Simulation summary

At the HSE06 level, FeC2N2S2 [C2/m, monoclinic] (+1.5% [100] uniaxial strain) (remark: not the ground state) shows a maximum spin magnetic moment on a single atom of 3.481 μ_B. Experimentally, unstrained FeC2N2S2 (C2/m) has an ordered moment of 4.95 μB (for Fe, 10 K, neutron powder diffraction).
At the PBEsol level, GdScO3 [Pnma] (+1% uniaxial strain along [100]) shows a maximum spin magnetic moment on a single atom of 6.850 μ_B, an E_strain of 0.903 meV per atom and a σ (uniaxial, tension positive) of 2.359 GPa.
At the r2SCAN+rVV10 level, BaCoS2O8 [C2/m, monoclinic] shows a maximum spin magnetic moment on a single atom of 2.656 μ_B.
According to HSEsol, SmBi2O4Cl [P4/mmm] has a maximum spin magnetic moment on a single atom of 4.918 μ_B.
At the PBEsol+U level, MgNiO2 [Pmmm, orthorhombic] shows a maximum spin magnetic moment on a single atom of 1.713 μ_B.
According to LDA, Cs2VMnF6 [Fm-3m, cubic] (using the Rb2VMnF6 cell parameters) has a maximum spin magnetic moment on a single atom of 4.786 μ_B.
According to r2SCAN, CuCrO2 [Cmcm, orthorhombic] has a maximum spin magnetic moment on a single atom of 2.555 μ_B. Experiment gives CuCrO2 (R-3m) an ordered moment of 2.8 μB (single crystal, for Cr, 5 K, neutron diffraction).
According to r2SCAN, Hf2V2CN3 [Pmm2] (remark: doubtful: two programs disagree under PBEsol) has a maximum spin magnetic moment on a single atom of 1.671 μ_B.
According to r2SCAN+rVV10, Ba2SrNiO4 [C2/c, monoclinic] has a maximum spin magnetic moment on a single atom of 1.368 μ_B and an E_mix (ref. Ba3NiO4 and Sr3NiO4, both R-3c) of 18.17 meV per atom.
According to SCAN0, BaSrLaRuO6 [R3, rhombohedral] (-1.5% [11-20] uniaxial strain) (remark: not the ground state) has a maximum spin magnetic moment on a single atom of 2.245 μ_B.
According to LMBJ, NaFeSe3 [R-3, rhombohedral] has a maximum spin magnetic moment on a single atom of 2.569 μ_B.
According to r2SCAN, Pb2Fe2OS2F2 [I4/mmm] (-3% biaxial strain in the (001) plane, other dimensions held) has a maximum spin magnetic moment on a single atom of 3.356 μ_B, an E_strain of 24.34 meV per atom and an average in-plane stress (σxx + σyy)/2 (tensile > 0) of -8.482 GPa.
At the r2SCAN level, 1T-Li2NiO2 shows a maximum spin magnetic moment on a single atom of 1.654 μ_B.
According to r2SCAN+D3(BJ), GeCu2O4 [C2/c, monoclinic] (+1.2% [100] uniaxial strain) has a maximum spin magnetic moment on a single atom of 0.687 μ_B. As measured, unstrained GeCu2O4 (I41/amd) has an ordered moment of 0.89 μB (for Cu, 2 K, neutron powder diffraction).
At the PBEsol level, CdMn4Se4Te [Cm, monoclinic] (remark: not the ground state) shows a maximum spin magnetic moment on a single atom of 4.353 μ_B.
At the sX-LDA level, Cu6SiO8 [F-43m, cubic] shows a maximum spin magnetic moment on a single atom of 0.791 μ_B.
According to SOGGA11, BaSr2NiO4 [C2/c, monoclinic] (under 5 GPa) has a maximum spin magnetic moment on a single atom of 1.274 μ_B.
According to BEEF-vdW, K2CoF2Br2 [C2/m, monoclinic] has a maximum spin magnetic moment on a single atom of 2.586 μ_B.
According to PBEsol, MnGaP2O8 [C2] (on the lattice of AlGaP2O8) has a maximum spin magnetic moment on a single atom of 3.231 μ_B.
According to r2SCAN, ordered PbMnS1.5Te0.5 [Pm, monoclinic] has a maximum spin magnetic moment on a single atom of 4.266 μ_B.
At the HSE06 level, BaReF6 [R-3, rhombohedral] shows a maximum spin magnetic moment on a single atom of 1.811 μ_B.
According to vdW-DF2, RbFeF6 [R-3m, rhombohedral] has a maximum spin magnetic moment on a single atom of 2.406 μ_B.
According to HSE06, Ba2CuNiO4 [C2/m, monoclinic] (biaxially strained by -1% in the (001) plane) has a maximum spin magnetic moment on a single atom of 0.651 μ_B, an E_strain of 1.977 meV per atom and an average in-plane stress (σxx + σyy)/2 (tensile > 0) of -2.023 GPa.
At the PBEsol level, NiZrO3 [R-3, rhombohedral] (biaxially strained by +1.5% in the (10-10) plane) shows a maximum spin magnetic moment on a single atom of 1.562 μ_B, an E_strain of 3.296 meV per atom and an average in-plane stress (σxx + σyy)/2 (tensile > 0) of 3.168 GPa.
According to HSE06, LiMn2IO6 [R3, rhombohedral] has a maximum spin magnetic moment on a single atom of 4.245 μ_B.
At the PBEsol+U level, FeCuC5N6O [I4mm] (+2.4% biaxial strain in the (001) plane, other dimensions held) shows a maximum spin magnetic moment on a single atom of 0.764 μ_B.
According to r2SCAN+SOC, CaMnTe2O8 [C2/m, monoclinic] has a maximum spin magnetic moment on a single atom of 2.780 μ_B and a maximum magnitude of the site-projected orbital moment of 0.015 μ_B.
According to r2SCAN, EuMnSbF [Pmmn, orthorhombic] (under 3 GPa) has a maximum spin magnetic moment on a single atom of 6.772 μ_B.
According to TM, TiNi3 [Pm-3m, cubic] (using the TiIr3 cell parameters) has a maximum spin magnetic moment on a single atom of 0.000 μ_B.
At the r2SCAN level, PdNiF6 [R-3] (+1.5% shear strain between [0001] and [11-20]) shows a maximum spin magnetic moment on a single atom of 1.702 μ_B, an E_strain of 0.488 meV per atom and a shear component of the stress tensor of 0.896 GPa.
According to HSE12, W2VSe4Te2 [P3m1, trigonal] has a maximum spin magnetic moment on a single atom of 1.448 μ_B.
At the HSE06 level, LiPr2O3H [Immm, orthorhombic] shows a maximum spin magnetic moment on a single atom of 1.897 μ_B.